- wurtzite LiBr, at 1.5 GPa: PBEsol cell volume per atom 23.0 Å3/atom [experiment: LiBr (Fm-3m) at ambient pressure: volume = 20.81 Å³/atom (diffraction)]
- CsCl-type CsBr (space group Pm-3m, #221), -0.8% biaxial strain parallel to (110): r2SCAN cell volume per atom 40.0 Å3/atom
- Li4Tl2Al2Se3S5 (space group P1): PET-MAD-S 1.6+D3(BJ) (machine-learned potential) cell volume per atom 22.5 Å3/atom
- Mg₂Fe₂Ge₂N (space group C2/m, #12), +1.5% biaxial strain parallel to (010): r2SCAN cell volume per atom 14.3 Å3/atom
- HfTa₂S₂Se₄ (space group P3m1, #156), +1.5% biaxial strain parallel to (0001): r²SCAN+D3(BJ) cell volume per atom 23.4 Å3/atom
- MgPt₂Ga (space group Fm-3m, #225): PET-OMat-S (machine-learned potential) cell volume per atom 15.5 Å3/atom
- Ru₂P₂SeS (space group P-1, #2), P-1 ordering, 36% unlike pairs: r2SCAN cell volume per atom 15.7 Å3/atom
- YCoGe₂ (space group Cmcm, #63): MACE-MPA-0 (machine-learned potential) cell volume per atom 17.9 Å3/atom
- In₆N₃PAs₂ (space group P3m1, #156), P3m1 ordering, 0% unlike pairs: r2SCAN cell volume per atom 21.0 Å3/atom
- MnFe₈Ni₃ (space group Pmmm, #47): MS1 cell volume per atom 11.6 Å3/atom
- ZnHfN₂ (space group P3m1, #156): vdW-DF-C09 cell volume per atom 12.0 Å3/atom
- C₄H₁₀Cl₂N₁₀Zn (space group C2/c, #15), at 12 GPa: rVV10 cell volume per atom 8.2 Å3/atom [experiment: C4H10Cl2N10Zn (C2/c) at ambient pressure: volume = 11.06 Å³/atom (120 K, diffraction)]
- Au₃Mg (space group I4/mmm, #139): PBEsol cell volume per atom 16.9 Å3/atom [experiment: Au3Mg (Cmcm): volume = 16.92 Å³/atom (diffraction)]
- Hg₂Zn₅Te₇ (space group I-4m2, #119): HSE12s+SOC cell volume per atom 30.7 Å3/atom
- MnNi₅ (space group P-62m, #189), -2.25% biaxial strain parallel to (0001): HSE12s (remark: doubtful) cell volume per atom 12.4 Å3/atom
- Hg₄ZnSeTe₄ (space group I-4m2, #119), -1% biaxial strain parallel to (001): SOGGA cell volume per atom 31.4 Å3/atom